## diamond cubic Si (Fd-3m)
HSEsol results
theoretical band-gap energy: 1.08 eV
experimental value: band gap = 1.11 eV (300 K)

## Ta2VC3 (Immm), (010) surface, 6.5 Å film
PBE results
theoretical band-gap energy: 0.00 eV

## Sn (P63/mmc), (0001) surface, 15.3 Å film, hydrogen-capped
RPBE results
theoretical band-gap energy: 0.00 eV
experimental value: bulk Sn (α (gray tin)): band gap = 0.0 eV

## BN (Fmm2), two-dimensional crystal, thickness of 5 layers
non-SCC DFTB+LJ (tight binding) results
theoretical band-gap energy: 3.94 eV
experimental value: BN (hexagonal, trilayer, P63/mmc): band gap = 6.2 eV (few layers, doped, 3 layers, 4.7 K, scanning tunnelling spectroscopy)

## Hf3Ge2(100) (P4/mbm), 10.6 Å thin film
rev-vdW-DF2 results
theoretical band-gap energy: 0.00 eV
experimental value: bulk Hf3Ge2 (P4/mbm): band gap = 0 eV (metallic, no gap)

## ScBN2 (Pmn21)
LDA results
theoretical band-gap energy: 0.68 eV

## ordered Ga0.4Al0.6Sb(100) (C2), 19.4 Å thin film
PBEsol results
theoretical band-gap energy: 0.54 eV

## fcc Co(110), 6.2 Å thin film
r2SCAN+rVV10 results
theoretical band-gap energy: 0.00 eV
experimental value: bulk Co (A1, Fm-3m): band gap = 0 eV (metallic, no gap)

## Zn3SeTe2(11-20) (P3m1), 6.3 Å thin film
GLLB-SC results
theoretical band-gap energy: 2.94 eV

## CsCl-type RuAl(110), 12.5 Å thin film
revPBE results
theoretical band-gap energy: 0.00 eV
experimental value: bulk RuAl (Pm-3m): band gap = 0 eV (metallic, no gap)

## delta-WN (P-6m2)
revPBE results
theoretical band-gap energy: 0.00 eV

## FeB-type HfSi
MS2 results
theoretical band-gap energy: 0.00 eV

## ordered Sn0.5Ge0.5SSe (Cm), two-dimensional crystal, 1-layer
HSE06@PBE results
theoretical band-gap energy: 0.98 eV

## clinopyroxene MgGeO3(001), 7.7 Å thin film
PBE results
theoretical band-gap energy: 1.67 eV
experimental value: bulk MgGeO3 (Pbca): optical gap = 5.68 eV (polycrystal, 295 K, diffuse reflectance)

## Na2CuAgCo4O8 (P-1)
PW91 results
theoretical band-gap energy: 0.58 eV

## ordered InSe0.5S0.5 (P-3m1), two-dimensional crystal, thickness of 3 layers
HSE06 results
theoretical band-gap energy: 1.75 eV

## Cs2YAsSe (P-6m2)
r2SCAN results
remark: doubtful: the gap is so narrow that the bands may be crossed or inverted
theoretical band-gap energy: 0.13 eV

## polar orthorhombic ZrO2(100), 5.3 Å thin film
revPBE results
theoretical band-gap energy: 3.76 eV
experimental value: bulk ZrO2 (P21/c): band gap = 5.5 eV

## ordered In0.75Al0.25N (Pmc21)
HSE06@PBE results
theoretical band-gap energy: 1.24 eV

## ordered W0.5Mo0.5(110) (Cmme), 6.4 Å thin film
PBEsol results
theoretical band-gap energy: 0.00 eV

## Mg2CdZnS4 (R-3m), (11-20) surface, 3.7 Å film
LAK results
theoretical band-gap energy: 3.20 eV

## ordered MgS0.75Se0.125Te0.125 (Cm)
PBE0@PBE results
theoretical band-gap energy: 3.39 eV

## K2HgO2 (I4/mmm), (100) surface, 7.8 Å film
HSE06@PBE results
theoretical band-gap energy: 2.75 eV

## BiSb3SeSTe4 (Cm)
HSE06@PBE results
remark: doubtful: the step to a band edge, which was taken from another method's bands, may not hold here
theoretical band-gap energy: 0.00 eV

## IrCo2Ga3 (P4/mmm), (110) surface, 6.2 Å film
PBEsol results
theoretical band-gap energy: 0.00 eV

## ordered Si0.1Ge0.9 (Cm)
HSE06 results
theoretical band-gap energy: 0.79 eV

## Ruddlesden-Popper Ba2ZrS4
HSE06@PBE results
theoretical band-gap energy: 1.63 eV

## Na3AlGeSe (Ima2), (010) surface, 13.8 Å film
PBEsol+D3(BJ) results
theoretical band-gap energy: 0.56 eV

## ordered W0.5Mo0.5Si2(100) (Cmmm), 11.2 Å thin film
LDA results
theoretical band-gap energy: 0.00 eV

## cristobalite-type AlPO4(100) (I-4), 5.1 Å thin film
PBE0@PBE results
theoretical band-gap energy: 8.26 eV
experimental value: bulk AlPO4 (phase not stated): optical gap = 8.1 eV

## C(110) (Fd-3m), slab thickness 10.1 Å, H-passivated
PBEsol results
theoretical band-gap energy: 2.12 eV
experimental value: bulk C (diamond, Fd-3m): band gap = 5.5 eV (bulk)

## ScTaO4(010) (P-1), 5.1 Å thin film
HSE06 results
theoretical band-gap energy: 3.59 eV